{"formula": "perovskite KVF3", "sg": "Pm-3m", "xc": "r2SCAN meta-GGA", "mean atomic volume [A^3/atom]": 14.0, "measured": "volume = 14.10 Å³/atom (diffraction)"}
{"formula": "YRu₂Si₂", "sg": "I4/mmm", "xc": "isotropic Eliashberg theory in r2SCAN", "isotropic Migdal–Eliashberg critical temperature [K]": 0.0}
{"formula": "beta-cadmium diphosphide", "xc": "r2SCAN meta-GGA", "formation energy per atom [eV atom⁻¹]": -0.20}
{"formula": "LiTaO₂", "sg": "P6₃/mmc", "xc": "Boltzmann equation in r2SCAN", "Wigner coherence term as a fraction of the total lattice thermal conductivity at 300 K (r2SCAN, Boltzmann transport) [%]": 0.38, "anisotropy factor κ_lat(max)/κ_lat(min) at T = 300 K from the BTE with the r2SCAN meta-GGA": 4.50, "lattice contribution to the thermal conductivity along the least conducting axis at 300 K, calculated by solving the BTE with the r²SCAN functional [W/mK]": 8.01, "r2SCAN BTE mode-averaged phonon linewidth normalized by frequency at 300 K [%]": 1.58, "directionally averaged lattice contribution to the thermal conductivity at 300 K (DFT, r2SCAN) [W/mK]": 26.7}
{"formula": "CaCdF₄", "sg": "P4/mmm", "xc": "r2SCAN+rVV10", "mean atomic volume [A^3/atom]": 13.1}
{"formula": "Sb₂SeCl", "sg": "R3̄m", "xc": "r2SCAN+rVV10, with independent particles", "k (film, λ = 193 nm)": 1.84, "thin-film refractive index (n) at λ = 193 nm": 0.79}
{"formula": "SrSn3S4", "sg": "Pm", "xc": "r2SCAN meta-GGA", "mean atomic volume [A^3/atom]": 25.5}
{"formula": "HfZr4O", "sg": "C2/c", "case": "(110) surface", "xc": "r2SCAN meta-GGA", "surface energy γ [J/m2]": 2.01}
{"formula": "(112) Cu₂ZnSiTe₂Se₂ surface", "sg": "Fmm2", "xc": "r2SCAN+rVV10", "surface energy γ [J/m2]": 0.53}
{"formula": "Mg2HgTe3", "sg": "Imm2", "xc": "r2SCAN+rVV10", "shear modulus G [GPa]": 13, "tensile modulus [GPa]": 35}
{"formula": "YScO3", "sg": "Pnma", "case": "temperature: 300", "xc": "GGA-PBEsol", "κ_lat,c (300 K, BTE, PBEsol) [W/mK]": 3.02, "measured": "YScO3 (cubic sesquioxide, Ia-3): thermal conductivity = 4.1 W/(m K) (single crystal, undoped)"}
{"formula": "SrGa2B2O7", "sg": "Cmcm", "xc": "HSE06 hybrid DFT", "calculated band gap Eg [eV]": 6.02}
{"formula": "Ga₂GeSe", "sg": "P4̄m2", "xc": "r2SCAN+rVV10", "total magnetic moment per atom [μ_B/atom]": 0.00}
{"formula": "In₂Mo₃O₁₂ (indium(III) molybdate)", "sg": "Pbcn", "case": "gap: HSE06, wavelength: 589, thickness: 500", "xc": "r2SCAN with independent particles and HSE06's gap, at long wavelengths", "independent-particle refractive index in the long-wavelength limit": 1.79, "zero-frequency birefringence at the independent-particle level": 0.006}
{"formula": "Y₅AuTe₄", "sg": "I4/m", "xc": "r2SCAN+rVV10", "formation energy per atom [eV atom⁻¹]": -1.46}
{"formula": "Sr₄As₂O", "sg": "I4/mmm", "xc": "r2SCANh", "calculated band gap Eg [eV]": 2.02}